Simulation summary

crystal & symmetry & case & experiment & theory & remark & result \\
\hline
C14 Os$_{2}$Hf & - & - & - & r²SCAN & - & formation energy from the elements -0.43 eV/atom \\
cubic antiperovskite lithium oxychloride & - & - & - & HSE & - & calculated bandgap energy 6.42 eV \\
AlGdSi & I4$_{1}$md & - & - & r²SCAN & - & mass density 5.70 g/cm3; E$_{compound}$ − E$_{competing}$ phases -43 meV atom⁻¹; cohesive energy 4.76 eV/atom; D(E$_{F}$) 0.08 per eV per atom \\
BeCu$_{2}$S$_{2}$ & P4$_{1}$2$_{1}$2 & P substitutional on S & - & r²SCAN, against HSE06's band edges & - & donor CTL below the CB minimum 1.40 eV; dopant acceptor ionisation energy (E$_{a}$ − E$_{v}$) 1.16 eV; min(E$_{T}$ − E$_{V}$, E$_{C}$ − E$_{T}$) for the deepest defect level 0.91 eV \\
BAs–BP alloy (15% BP) doped with Be to 10^18.65 cm⁻³, grown at 900 °C, anion share 0.5 and a hydrogen partial pressure of 10^−2 bar, with a post-growth anneal at 900 °C & - & - & - & HSE (25% exact exchange, 33% in cubic BN) defect energies in mass action & - & log₁₀(p/cm⁻³) 18.51; base-10 logarithm of the equilibrium solubility in cm⁻³ 18.90; chemical potential excess over saturation -0.123 eV \\
antiperovskite InSc$_{3}$N & - & - & volume = 17.60 Å³/atom (diffraction) & GGA-PBE & - & atomic volume 17.9 Å³ per atom \\
SnPt$_{4}$PdP & P4/mmm & - & - & r²SCAN & - & formation energy from the elements -0.46 eV/atom \\
Cu$_{2}$SrSiSe$_{4}$ & Ama2 & - & - & a fit to the RPA's screening (on r²SCAN's bands) & - & screening parameter μ 1.23 Å⁻¹ \\
Ti$_{2}$HfBa$_{3}$O$_{9}$ & Cm & - & - & r²SCAN+rVV10 & - & net magnetization 0.00 μB per atom \\
SnS, doped with 10^19.4 cm⁻³ Na, grown at 380 °C with anion share 1 and 10^−4 bar of hydrogen, annealed at 350 °C & - & - & - & VASP (PBEsol) & hydrogen from H2 or its compound with the anion, whichever gives it the lower chemical potential; an upper limit & log10 of the compensating charge density in e/cm³ 12 \\
TaSe$_{2}$Br$_{2}$ & P$\bar{1}$ & - & - & r²SCAN+rVV10 & - & formation energy from the elements -0.82 eV/atom \\
rock-salt LaSb & Fm-3m & - & formation enthalpy = -261.1 kJ/mol (300 K, direct-reaction isoperibol calorimetry) & r²SCAN+rVV10 & - & formation energy from the elements -1.52 eV/atom \\
Rh$_{7}$Ac$_{3}$Li$_{2}$ & R3m & - & - & r²SCAN & - & mass density 10.44 g/cm3; cohesive energy 4.79 eV/atom; D(E$_{F}$) 0.64 per eV per atom \\
IrTbSi$_{3}$ & I4mm & - & - & r²SCAN & - & atomic volume 17.1 Å³ per atom \\
CuLi$_{2}$P & P6$_{3}$/mmc & - & volume = 13.67 Å³/atom (150 K, diffraction) & r²SCAN & - & atomic volume 13.4 Å³ per atom \\
Ga$_{2}$BeI$_{4}$ & P2$_{1}$ & - & - & r²SCAN+rVV10 & - & electron effective mass m* 0.53 m₀ \\